Calculated properties

formula; symmetry; functional; result; observed
RbKPuBr6; P-31c, trigonal; r²SCAN+rVV10; "effective valence band density of states (300 K) 2.4e+20 per cm³; ΔE to next VB (same spin) 0.00 eV; energy separation between the spin-up and spin-down valence-band maxima 0.32 eV"; -
K2MgNp2Se6; C2/m, monoclinic; HSE; computed energy band gap 2.55 eV; -
Cs4TlBr5; I4, tetragonal; r²SCAN+rVV10; "NN Tl–Br separation 3.18 Å; NN Cs–Br separation 3.54 Å"; -
Tl2ZnMnBr6; I4, tetragonal; r²SCAN+U+rVV10; "conduction-band density-of-states effective mass 0.45 m0; conduction-band effective DOS at 300 K 7.6e+18 per cm³; ΔE to next CB (same spin) 0.61 eV; hole mass 2.4 m0; mh* (DOS) 2.7 m0; effective valence band density of states (300 K) 1.1e+20 per cm³"; -
Sc4GeSiN2; P-6m2, hexagonal; r²SCAN; "mean Sc Bader volume 10.2 Å^3; mean Ge Bader volume 26.0 Å^3; mean Si Bader volume 25.7 Å^3; mean N Bader volume 14.5 Å^3"; -
YF3; Cmcm, orthorhombic; HSE; computed energy band gap 9.86 eV; -
LiInI4; P21/c, monoclinic; r²SCAN+rVV10; mean atomic volume 37.8 Å3/atom; volume 40.04 Å³/atom (diffraction)
Y6GeAs2Te3; C2/m, monoclinic; r²SCAN+rVV10; resistivity–mean free path product along the worst axis 33.6 ×10⁻¹⁶ Ω m²; -